- GaB2N2As (space group Cm): LDA a 9.775 Å, lattice constant b 3.019 Å, c-axis length 4.387 Å, ρ 5.480 g/cm^3, ⟨dNN⟩ 1.708 Å, angle β between the conventional lattice vectors a and c 114.6 deg
- theta-Al2O3(001), 11.0 Å film: PBE ionisation energy 6.55 eV
- α-LiFeO2-type LiInO2(110), 6.1 Å film: TPSS ionisation energy 5.44 eV
- Y2TeO6 (space group R-3), (10-11) surface, 14.7 Å film: PBE theoretical lowest direct bandgap 2.869 eV
- MoSi2C3 (space group P3m1), substitutional P impurity at the C site (site 1 of 6), 1 in 24: PBE a 3.116 Å, c-axis length 16.41 Å, mean dopant-site bond length (CN = 4) 2.357 Å, volumetric strain based on volume per atom 1.762 %
- AuAsO4 (space group C2/c), neutral Li interstitial, 36-atom cell: PBE theoretical largest energy gap near the Fermi level 1.701 eV, theoretical energy gap between occupied and unoccupied states 0.000 eV
- monoclinic GaTe, 2D form, 1 layer: PBE+D3 theoretical band gap 1.43 eV; vs experiment: GaTe (C2/m): band gap = 1.67 eV (nanostructure, 4 layers, room-temperature photoluminescence peak)
- ordered PbS0.2Se0.8(100) (space group Immm), 8.7 Å film: HSE06 theoretical band gap 1.75 eV
- ThTc2Si2 (space group I4/mmm), La substituting for Th, under +1.6% of biaxial strain in the (001) plane (on the ordered crystal's own axes), 1 in 5: BLYP (remark: doubtful: it includes the strain energy of another functional's geometry) substitution energy E_sub 0.29 eV
- Ni2SiO4 (space group Fd-3m): PBEsol largest on-site spin moment 1.552 μ_B; vs experiment: Ni2SiO4 (Pnma): ordered moment = 2.03 μB (for Ni, 2 K, neutron powder diffraction)
- La2Ti2O7 (space group Cmc21), neutral La vacancy (7-fold site), 44-atom cell: PBE mean radial displacement of the defect's first coordination shell (positive outward) 0.157 Å, maximum atomic displacement in the host lattice 0.483 Å
- RhCoAl2 (space group P4/mmm): PET-OMat-S (machine-learned potential) K0 180 GPa
- CoAgCu(11-20) (space group P3m1), 5.3 Å film: PBEsol (remark: not the ground state) WF 4.41 eV
- GeSi3C3Sn(11-20) (space group P3m1), 8.3 Å film: PET-MAD-S 1.6 (machine-learned potential) surface energy 1.04 J m-2
- ZnCr2S4 (space group I41/amd), Sb substituting for S, 1 in 16: r2SCAN total spin magnetic moment of the cell 23 μ_B, largest on-site spin moment 2.805 μ_B
- ordered In0.2Ga0.6Al0.2As (space group Cm), neutral Ga self-interstitial, 30-atom cell: PBEsol+D3(BJ) theoretical energy gap between occupied and unoccupied states 0.000 eV
- ordered GeS0.5Te0.5(010) (space group Cm), 4.0 Å film: LDA electron affinity (EA) 4.12 eV
- orthorhombic ZnGeN2(100) (space group Pna21), 5.5 Å film: PBE electron affinity (EA) 4.14 eV
- HfTa2Mo2C5(110) (space group C2/m), 11.9 Å film: PBE WF 4.02 eV
- clausthalite (PbSe), (001) facet, 9.2 Å film: HSE06 theoretical band gap 1.19 eV; vs experiment: bulk PbSe (cubic, Fm-3m): band gap = 0.28 eV (298 K)
- t-HfO2(100), 7.1 Å film: RPBE electron affinity (EA) 1.79 eV; vs experiment: HfO2 (phase not stated): electron affinity = 2.5 eV
- FeCo2NiB2(110) (space group Fmm2), 5.4 Å film: PBEsol theoretical band gap 0.00 eV
- TiGeO4 (space group Cmmm): r2SCAN+D3(BJ)-ATM relative permittivity εr (electronic contribution, averaged over directions) 5.380, polarization-averaged long-wavelength refractive index 2.319
- KLi2PS4(100) (space group I-42m), 9.8 Å film: PBEsol electron affinity (EA) 3.07 eV